Calculated properties

Within BLYP, Mg5ZnSe3Te3 [P3m1] (-0.75% biaxial strain in the (11-20) plane) is found to have a theoretical E_gap of 1.6 eV. IrPd2 [I4/mmm] was studied in mBEEF, where its theoretical E_gap equals 0.0 eV. Within LDA, orthorhombic LaAg4In [Cmmm] is found to have a theoretical E_gap of 0.0 eV. Within r²SCAN, orthorhombic ordered Zr0.5Ti1.5Ge [Fmm2] (under uniaxial strain of +1.6% in the [100] direction) is found to have a theoretical E_gap of 0.0 eV. monoclinic CsCN5O2 [Cc] was studied in HSE03, where its theoretical E_gap equals 4.2 eV. Within sX-LDA, triclinic As4SO7 [P-1] (under an applied pressure of 6 GPa) is found to have a theoretical E_gap of 2.9 eV. Within HSE, trigonal TiWS2Se2 [P-3m1] is found to have a theoretical E_gap of 0.0 eV. Within evGW@r2SCAN, alpha-cristobalite germania [P41212] is found to have a theoretical E_gap of 7.7 eV. Measurements on GeO2 (rutile, P42/mnm) find a band gap of 4.6 eV. Within TPSS, chalcopyrite silver indium telluride is found to have a theoretical E_gap of 0.3 eV. In the lab, it shows a band gap of 1.0 eV (approximate). Within HSE12s, cubic Au2ZnIn3 [Pn-3m] is found to have a theoretical E_gap of 0.0 eV. Ti2V2Si4As3P [I4mm] was studied in MS1, where its theoretical E_gap equals 0.0 eV. Within r²SCAN, triclinic ordered Mg0.5Cd0.5Te [P1] (Cm-ordered, unlike-pair fraction 58%) is found to have a theoretical E_gap of 2.0 eV. Within HSE06+D3(BJ), CdI2-type titanium ditelluride (under uniaxial strain of +0.5% in the [11-20] direction) is found to have a theoretical E_gap of 0.0 eV. Experiment gives unstrained TiTe2 (P-3m1) a band gap of 0 eV (metallic, no gap). Within HSE, hexagonal MgSnSSe [P63mc] is found to have a theoretical E_gap of 1.7 eV. trigonal SrLaZn2Si2 [P-3m1] ((0001) biaxial strain, ε = +2.25%) was studied in LAK, where its theoretical E_gap equals 0.0 eV. Within r²SCAN, Nb3Ru [P4/mmm] is found to have a theoretical E_gap of 0.0 eV.